With HSE06 hybrid DFT, we obtain for Mo1 Nb1 Si4 (C2/m) (pressurized to 6 GPa) a computed energy gap of 0.00 eV.

With HSE06 hybrid DFT, we obtain for P1 Ti1 W1 (Pmmn) a computed energy gap of 0.00 eV.

With rVV10, we obtain for Mo1 Nb3 S8 (R3m) (ε_biax = +3% in the (0001) plane) a computed energy gap of 0.00 eV.

Calculations on Cr1 Mg1 O2 (P4/mmm) with GGA-PBEsol (remark: not the ground state) yield a computed energy gap of 0.00 eV.

When unstrained Al1 V3 (phase not stated) is measured, the band gap is 0 eV (a metal, no gap). Calculations on Al1 V3 (P4/mmm) (-2.4% equibiaxial strain in (100), other strain components zero) with GGA-PBEsol yield a computed energy gap of 0.00 eV.

In the lab, unstrained Ga2Se3 (phase not stated) shows a band gap of 1.98 eV. With DD-RSH-CAM, we obtain for gallium sesquiselenide (I41md) (ε_biax = +2.4% in the (001) plane) a computed energy gap of 3.26 eV.

With HISS, we obtain for In4AlPSb4 (R3m) (on the lattice of Ga4AlPSb4) (remark: doubtful) a computed energy gap of 0.58 eV.

With GGA-PBEsol, we obtain for Co2 Hf1 Zn1 Zr1 (Imm2) (uniaxially strained by +1.5% along [010]) a computed energy gap of 0.00 eV.

With r2SCAN meta-GGA, we obtain for Au1 Ba1 Ga2 In1 (Imm2) a computed energy gap of 0.00 eV.

Measurements on CdSe0.8Te0.2 (alloy, P63mc) find a band gap of 1.56 eV (film, optical absorption). With Hartree-Fock, we obtain for Cd5 Se4 Te1 (R3m) a computed energy gap of 6.32 eV.

Calculations on PdPtIn2 (Fm-3m) with PBEsol+SOC yield a computed energy gap of 0.00 eV.

Calculations on Cs1 Nb1 Rb2 Se3 Te1 (Cm) (uniaxially strained by +3% along [010]) with HSE06 hybrid DFT yield a computed energy gap of 2.63 eV.

Calculations on Al3 Au1 Ge2 Y3 (P-62m) with HSE03 yield a computed energy gap of 0.00 eV.

Calculations on Cs4LiI5 (R-3m) with HSE06 hybrid DFT yield a computed energy gap of 4.53 eV.

With HSE06 hybrid DFT, we obtain for Cl5 Cs1 Mg1 Rb2 (Immm) a computed energy gap of 6.02 eV.

Calculations on Al1 As4 Ga5 Sb2 (P3m1) with revTPSS yield a computed energy gap of 0.00 eV.

With AM05+SOC, we obtain for Ag2 Ni1 Pd2 (P2/m) a computed energy gap of 0.00 eV.

With GGA-PBEsol, we obtain for Cs2PbCl3I (I4mm) a computed energy gap of 2.38 eV.

Calculations on Ir3 Sc1 (Pm-3m) (keeping the VIr3 lattice) with HSE06 hybrid DFT yield a computed energy gap of 0.00 eV.

Calculations on PtAuCuIn (F222) with HSE06 hybrid DFT yield a computed energy gap of 0.00 eV.

Experiment gives Al1 C1 Ti2 (MAX phase) a band gap of 0 eV (metallic, no gap). Calculations on Al1 C1 Ti2 (R-3m) with r²SCAN+rVV10 yield a computed energy gap of 0.00 eV.

With HSE06 hybrid DFT, we obtain for Ag1 Ba4 Ge4 Zn3 (I-42m) a computed energy gap of 0.00 eV.

With B1WC, we obtain for Ca2AuP (Fm-3m) (on the lattice of Ba2AuP) a computed energy gap of 0.57 eV.

With HSE06+D3, we obtain for MgAl2Se4 (R-3m) a computed energy gap of 2.15 eV.

Experiment gives ZnGeP2 (I-42d) a band gap of 2.05 eV (experimental pseudodirect gap quoted from Landolt-Börnstein). With r2SCAN meta-GGA, we obtain for zinc germanium diphosphide (P-4m2) a computed energy gap of 0.45 eV.

With HSE06 hybrid DFT, we obtain for B2 Ba1 Hf1 O6 (R-3c) a computed energy gap of 6.54 eV.

With HISS, we obtain for LuSBr (Pmmn) a computed energy gap of 4.31 eV.

With DD-RSH-CAM, we obtain for Br1 Ca1 S2 Sb1 (C2/m) a computed energy gap of 2.57 eV.

With HSE06 hybrid DFT, we obtain for C5 Mo2 Si2 Ta1 (P3m1) a computed energy gap of 0.00 eV.

Calculations on Ag1 C2 Na1 (P4/mmm) with HSE06 hybrid DFT yield a computed energy gap of 2.16 eV.

With GGA-PBEsol, we obtain for Ge3 Mo1 Si1 W1 (Cm) a computed energy gap of 0.00 eV.

With HSE06 hybrid DFT, we obtain for F6 Fr1 Os1 (R-3) a computed energy gap of 3.73 eV.